Calculations on BN (P-6m2) (+1% uniaxial strain along [0001]) with r2SCAN+rVV10 yield a theoretical band gap of 4.87 eV. When unstrained BN (P-6m2) is measured, the optical gap is 6.04 eV (deep-UV cryogenic micro-photoluminescence of the exciton).
Calculations on Zr3Ti3Ge2As (P-62m, No. 189) (ε_biax = -1% in the (0001) plane) with r²SCAN yield a DOS within ~0.2 eV of EF of 0.342 states/eV per atom, a strain-induced change in total energy of 2.293 meV per atom and a direction-averaged in-plane stress σip (positive for tension) of -2.187 GPa.
With HSE, we obtain for NaLiTe (P42/mmc, No. 131) a formation energy of -1.06 eV/atom.
Calculations on ZnCdTe2 (Pmc21) with r²SCAN yield a lowest Γ-point phonon frequency excluding acoustic modes (imaginary reported as negative) of 31.29 cm-1, an isotropic average of the lattice thermal conductivity tensor at room temperature of 5.559 W/m-K and a κl,avg (300 K, no isotope scattering) of 5.674 W/m-K. As measured, Cd0.5Zn0.5Te (alloy, F-43m) has a thermal conductivity of 2.473 W/(m K) (295 K, photopyroelectric diffusivity and effusivity).
Calculations on ZrSi2C3 (P3m1) with optB88-vdW yield a V/N of 12.4 Å3/atom.
With GGA-PBEsol, we obtain for Al2Ga2SiO8 (C2/m, No. 12) a longitudinal sound velocity vl (polycrystalline) of 8.360 km s⁻¹, an aggregate shear-wave velocity VS of 4.711 km s⁻¹ and a Debye temperature ΘD from the average sound velocity of 725.8 K.
With AM05, we obtain for InGa3As4 (Pmm2) (-0.5% biaxial strain in the (010) plane) a V/N of 24.4 Å3/atom.
With r²SCAN, we obtain for Ca4Pd4ZnHg (C2/m, No. 12) (remark: without LO-TO splitting) an ω_max(Γ) of 216 cm-1.
With r²SCAN, we obtain for TiCu4 (I4/m) a formation energy of -0.09 eV/atom. Experimentally, TiCu4 (Pnma) has a formation enthalpy of -27.65 kJ/mol (calorimetry).
Calculations on Hf2SnTiO8 (Cmm2, No. 35) with r2SCAN+D3(BJ)-ATM yield a V/N of 11.9 Å3/atom.
Calculations on Pt3Se2 (R32, No. 155) with r²SCAN yield a density ρ of 13.12 g/cm³, a mean nearest-neighbour distance of 2.523 Å, a lattice constant a of 6.441 Å, a length of lattice vector c of 7.857 Å and a mean Pt-site bond distance (CN = 8) of 2.677 Å.
With HSE, we obtain for L12 FeCu3 (Pm-3m, No. 221) (remark: not the ground state) a DOS within ~0.2 eV of EF of 0.812 states/eV per atom, a near-EF spin polarization of -66.18 % and a max. atomic spin moment ms of 3.424 μ_B.